Measurements on ZnCN2 (I-42d) find a band gap of 4.32 eV (indirect gap). According to GLLB-SC, ZnCN2 (I-42d) has a calculated energy gap at the GLLB-SC level of 5.82 eV.
At the GLLB-SC level, Ag2GaAlS4 (I-4) shows a calculated energy gap at the GLLB-SC level of 3.03 eV.